Computed values

With HSE06, we obtain for CuBSi4N4 in P-43m a calculated energy band gap of 0.9 eV.

Calculations on C3H5N9 in P-1 (+2% biaxial strain in the (001) plane) with r2SCAN+D3(BJ) yield a me* of 2.42 mₑ.

Calculations on MgSc2Rh in P4/mmm with HSEsol (remark: doubtful) yield a mean Fermi speed of 6.557 10⁵ m/s.

Calculations on tantalum diarsenide (TaAs2) in C2/m (+1.5% uniaxial deformation along [010]) with PBEsol yield a V/N of 18 Å³ per atom.

Calculations on HfTiVTe6 in P3m1 with rev-vdW-DF2 yield a DOS near EF (about ±0.2 eV) of 0.564 states/eV per atom, a spin polarization around the Fermi energy of 38.34 % and a maximum local spin moment of 1.341 μB.

With r2SCAN, we obtain for TiWAl6 in C2/m (-0.5% uniaxial deformation along [100]) a DOS near EF (about ±0.2 eV) of 0.187 states/eV per atom, a strain energy Es of 0.309 meV atom⁻¹ and a uniaxial stress (tension positive) of -1.287 GPa.

Calculations on U2Pt2Sn in P4/mbm (sheared by +3% between the [100] and [001] axes) with PBEsol yield a mean nearest-neighbor separation of 2.823 Å, a minimum first-shell coordination distance d_min of U of 2.784 Å and a largest U–ligand distance in the first coordination shell of 3.003 Å.

Calculations on Ti4Mn2Rh4Au2Al3Ga in Fmm2 (+3% [010] uniaxial strain, lateral dimensions fixed) with PBEsol yield a DOS near EF (about ±0.4 eV) of 0.472 states/eV per atom, a strain energy Es of 11.46 meV atom⁻¹ and a uniaxial stress (tension positive) of 8.413 GPa.

Calculations on Ba4SnGe3O12 in P1 (+1% biaxial strain in the (001) plane) with PBEsol yield an orientationally averaged effective hole mass (harmonic average) of 2.804 mₑ, a strain energy Es of 0.926 meV atom⁻¹ and a mean in-plane stress (negative in compression) of 1.054 GPa.

With r2SCAN, we obtain for vanadium monotelluride (VTe) in Cmcm (-1.2% uniaxial deformation along [100]) a magnetization M of 0.0 μB per atom.

Calculations on MnCo2Sn in Fm-3m with r2SCAN yield a ΔHf of -0.2 eV per atom. In experiments on it, the formation enthalpy is -62.41 kJ/mol (powder, 298 K, high-temperature direct synthesis calorimetry).

Calculations on Rh3Co in Pm-3m (+1.5% uniaxial deformation along [110]) with PBEsol+DMFT yield a largest screened d-shell local moment in the paramagnetic phase of 0.846 μB, a highest instantaneous on-site magnetic moment of the d electrons of 1.698 μB and a quasiparticle mass enhancement of 1.622.

Calculations on Cu2GeSSe2 in Cmc21 with PBEsol yield a median optical transition energy of 2.043 eV.

With PBEsol, we obtain for VMnCoCu in Pmmm (remark: doubtful) a DOS near EF (about ±0.2 eV) of 0.495 states/eV per atom, a mean Fermi speed of 3.197 10⁵ m/s, a spin polarization around the Fermi energy of -63.57 %, a maximum local spin moment of 2.033 μB, a magnetocrystalline anisotropy energy E_MCA (positive favors an easy axis) of -0.023 meV atom⁻¹ and a magnetocrystalline anisotropy energy per unit volume (positive values favor an easy axis) of -0.331 MJ/m³.

Calculations on Ba2BiNbO6 in R3 with rev-vdW-DF2 yield a V/N of 17 Å³ per atom.

Calculations on TlGaCl6 in C2 with r2SCAN+D3(BJ) yield a ΔHf of -1.1 eV per atom.

With rev-vdW-DF2, we obtain for VSeTe in P3m1 a magnetization M of 0.3 μB per atom.

With PBEsol, we obtain for Fe2CoPd3Ni2 in R3m a magnetization M of 1.2 μB per atom.

With PBEsol, we obtain for La4Au3Ag in Pmm2 a ΔHf of -0.6 eV per atom.

With rVV10, we obtain for C24H12Cl4N4O2S8 in P-1 (P = 1.5 GPa) a DOS near EF (about ±0.4 eV) of 0.076 states/eV per atom.

Calculations on Hf3FeIr2 in P4/mmm (under biaxial strain of -1.2% in the (001) plane) with SOGGA (remark: doubtful) yield a DOS near EF (about ±0.2 eV) of 0.741 states/eV per atom.

Calculations on NiIrCu6 in P4/mmm with r2SCAN yield a V/N of 12 Å³ per atom.

With B3LYP, we obtain for chalcopyrite cadmium tin phosphide (sheared by +5.4% between the [110] and [001] axes) a calculated Eg (direct) of 1.240 eV. Experimentally, unstrained CdSnP2 (I-42d) has a band gap of 1.16 eV (300 K, reflectance spectra).

Calculations on C20H14N2 in P-1 (P = 2 GPa) with HSE06+D3 yield a unit-cell parameter a of 5.531 Å, a lattice parameter b of 8.396 Å, a cell parameter along the c axis of 12.85 Å, a mass density of 1.589 g cm⁻³, a mean nearest-neighbor separation of 1.141 Å and a minimum first-shell coordination distance d_min of C of 1.079 Å. Experiment gives C20H14N2 (P-1) a = 5.75, b = 8.853, c = 13.142 Å (single crystal, 293 K, single-crystal X-ray diffraction, on the paper's own axes).